Simulation summary

DFT (PBEsol) gives Co(Fe) in lithium iron(III) oxide in I4_1/amd, no. 141 (sublattice concentration 1/8) a density of states within about 0.4 eV of the Fermi energy of 0.561 states/eV per atom, a spin polarization near the Fermi level of -50.45 %, a cell spin magnetic moment of 22.02 μB and a max. atomic spin moment ms of 3.578 μB. PBE+D3(BJ) predicts that a two-dimensional crystal of SnPtS2SeTe in Pm, no. 6 (layer count 2) has an energy of cleavage of 0.5 J m⁻². GFN1-xTB (tight binding) predicts that NbWSSe3 in P3m1, no. 156 (remark: doubtful: it relaxed to a cell whose proportions differ from the given one's by over 8%) has a density of states within about 0.4 eV of the Fermi energy of 0.552 states/eV per atom. DFT (PBEsol) predicts that Ta3Si3C5 in Cm, no. 8 has a heat of formation of 0.1 eV per atom. DFT (LDA) predicts that ScAlN2 in P3m1, no. 156 has a calculated E_gap of 3.1 eV. DFT (PBE) predicts that B2NP in R3m, no. 160 has a calculated E_gap of 0.3 eV. DFT (LDA) predicts that S(N) (4-fold site) in CdSiN2 in R3m, no. 160 (sublattice concentration 1/14) (remark: doubtful: it includes the strain energy of another functional's geometry) has a substitution energy of 1.6 eV. DFT (PBEsol) predicts that ZrPtSi2 in Pmn2_1, no. 31 has a heat of formation of -0.8 eV per atom. Experimentally, NaLiCO3 (P1) has a volume of 10.78 Å³/atom (295 K, diffraction). MACE-MPA-0 (machine-learned potential) gives NaLiCO3 in C2/m an atomic volume of 12 Å³ per atom. DFT (PBE) gives B(C) (site 1 of 2) in Si2CGe in P3m1, no. 156 (sublattice concentration 1/8) a substitution energy of -1.0 eV. DFT (r2SCAN) gives Co(Ni) (next to 2 Ag and 10 Ni) in Ni7Ag in Fm-3m, no. 225 (14.3% Co-doped) a density of states within about 0.4 eV of the Fermi energy of 1.058 states/eV per atom, a spin polarization near the Fermi level of -74.61 %, a cell spin magnetic moment of 6.11 μB and a max. atomic spin moment ms of 2.039 μB. HSE06@PBE predicts that the (100) surface of CsCNS in Pnma (15.9 Å film) has an electron affinity of 1.1 eV. DFT (r2SCAN) predicts that neutral O(i) in layered lithium niobite (32-site supercell, all Δμ = 0 relative to the elemental phases) has a ΔEf of 1.4 eV. r2SCAN+D3(BJ) gives a (111)-oriented film of Rb2SbCl6 (around 12 Å in thickness) an electron work function of 5.3 eV. AM05 predicts that TaNbN2 in P-6, no. 174 (remark: doubtful: it includes the strain energy of another functional's geometry) has a heat of formation of -1.5 eV per atom. Measurements on undoped SiC (β, sphalerite, F-43m) find a band gap of 2.3 eV (298 K). DFT (PBE) predicts that a neutral Si vacancy in 3C-SiC in F-43m (54-atom cell) has a calculated width of the largest electronic gap close to EF of 0.491 eV and a calculated E_LUMO − E_HOMO of 0.000 eV.